Simulation summary

In the lab, ZnS (F-43m) shows a volume of 19.09 Å³/atom (diffraction). Within DFT-PBEsol, cubic zinc sulfide is found to have a volume of 19.2 Å³/atom. Within BLYP, AlB2N2P (P3m1) (-2% biaxial strain in the (0001) plane) is found to have a volume of 9.8 Å³/atom. Measurements on Au (Fm-3m) find a volume of 16.88 Å³/atom (293 K, diffraction). Within DFT-r2SCAN, Au (Fm-3m) is found to have a volume of 17.5 Å³/atom. Experiment gives Ga3Ni2 (P-3m1) a volume of 13.89 Å³/atom (diffraction). Within PET-OMAD-S (machine-learned potential), Ga3Ni2 (P-3m1) is found to have a volume of 13.5 Å³/atom. Measurements on unstrained Na2Se (Fm-3m) find a volume of 26.31 Å³/atom (diffraction). antifluorite sodium selenide (-0.5% biaxial strain in the (111) plane) was studied in DFT-PBEsol, where its volume equals 25.7 Å³/atom. As measured, Be (P63/mmc) has a volume of 8.11 Å³/atom (diffraction). beryllium (P6$_{3}$/mmc) was studied in DFT-PBE, where its volume equals 7.9 Å³/atom. Within revTPSS, Li2PtIn (F-43m) is found to have a volume of 15.5 Å³/atom. In experiments on PtSn (P63/mmc) at ambient pressure, the volume is 19.91 Å³/atom (diffraction). NiAs-type PtSn (P63/mmc) (at 4 GPa) was studied in DFT-PBEsol, where its volume equals 19.5 Å³/atom. Within PET-OMAD-S (machine-learned potential), KCuP (P6$_{3}$/mmc) is found to have a volume of 22.0 Å³/atom. Experiment gives unstrained SiC (F-43m) a volume of 10.35 Å³/atom (diffraction). 3C-SiC (F-43m) (+1% biaxial strain in the (110) plane) was studied in DFT-PBE, where its volume equals 10.7 Å³/atom. In the lab, BAs (F-43m) shows a volume of 13.63 Å³/atom (diffraction). wurtzite BAs (P63mc) was studied in DFT (LDA), where its volume equals 13.4 Å³/atom. CdPbSnSe$_{3}$ (P3m1) was studied in DFT-PBEsol, where its volume equals 25.7 Å³/atom. Within GFN1-xTB (tight binding), GeSi$_{3}$ (P$\bar{4}$m2) (-2.4% biaxial strain in the (001) plane) is found to have a volume of 22.0 Å³/atom. Measurements on unstrained Sb (R-3m) find a volume of 30.20 Å³/atom (diffraction). Within optB88-vdW, gray antimony (Sb) (-1% biaxial strain in the (0001) plane) is found to have a volume of 31.8 Å³/atom. Experiment gives unstrained PtGa2 (Fm-3m) a volume of 17.21 Å³/atom (diffraction). Within PET-MAD-S 1.6 (machine-learned potential), CaF2-type PtGa$_{2}$ (-3% biaxial strain in the (110) plane) is found to have a volume of 17.2 Å³/atom. CaPd$_{2}$P$_{2}$ (I4/mmm) was studied in DFT-PBEsol, where its volume equals 16.3 Å³/atom. Experiment gives IrS2 (Pnma) a volume of 16.54 Å³/atom (diffraction). IrS2 (P42/mnm) was studied in DFT-PBEsol, where its volume equals 17.3 Å³/atom. InAl$_{2}$N$_{2}$As (I$\bar{4}$m2) was studied in PET-OMat-S (machine-learned potential), where its volume equals 16.0 Å³/atom. When Sn (I41/amd) at ambient pressure is measured, the volume is 27.05 Å³/atom (diffraction). Within PET-MAD-S 1.6 (machine-learned potential), white tin (tin) (at 4 GPa) is found to have a volume of 25.7 Å³/atom. Within SevenNet-0 (machine-learned potential), TaRuNiAl (P4mm) (remark: doubtful: it relaxed to a cell whose proportions differ from the given one's by over 8%) is found to have a volume of 14.4 Å³/atom. Within DFT-PBE, WMoN$_{2}$ (P$\bar{6}$m2) is found to have a volume of 10.3 Å³/atom. beryllium telluride (F$\bar{4}$3m) (+3.6% biaxial strain in the (110) plane) was studied in PBE+D4, where its volume equals 23.2 Å³/atom. Within DFT-PBEsol, HfNbC$_{2}$ (P4/mmm) is found to have a volume of 11.6 Å³/atom. Within r2SCAN+SOC, InB$_{2}$N$_{2}$P (P3m1) is found to have a volume of 11.1 Å³/atom. Experimentally, CuAlO2 (R-3m) has a volume of 10.04 Å³/atom (diffraction). delafossite copper aluminum oxide (R$\bar{3}$m) was studied in rigid-ion Morse (force field), where its volume equals 9.8 Å³/atom. Within DFT-PBEsol, ZrMoN (P3m1) is found to have a volume of 13.8 Å³/atom. NbWMo$_{2}$ (Fm$\bar{3}$m) was studied in DFT-PBE, where its volume equals 16.3 Å³/atom. Experiment gives unstrained NaNCO (R3m) a volume of 13.93 Å³/atom (diffraction). Within DFT-PBEsol, NaNCO (R3m) (-0.75% biaxial strain in the (0001) plane) is found to have a volume of 14.0 Å³/atom. Within DFT (LDA), Sr$_{2}$H$_{2}$BrCl (P4mm) is found to have a volume of 19.0 Å³/atom. Within DFT-PBEsol, MgCdSe2 (P3m1) is found to have a volume of 27.2 Å³/atom. When unstrained TaB2 (P6/mmm) is measured, the volume is 8.81 Å³/atom (diffraction). Within DFT-r2SCAN, AlB2-type tantalum diboride (-1% biaxial strain in the (11-20) plane) is found to have a volume of 9.0 Å³/atom. Experiment gives unstrained Na2S (Fm-3m) a volume of 23.39 Å³/atom (diffraction). cubic sodium sulfide (+1.5% biaxial strain in the (110) plane) was studied in PW91, where its volume equals 24.0 Å³/atom.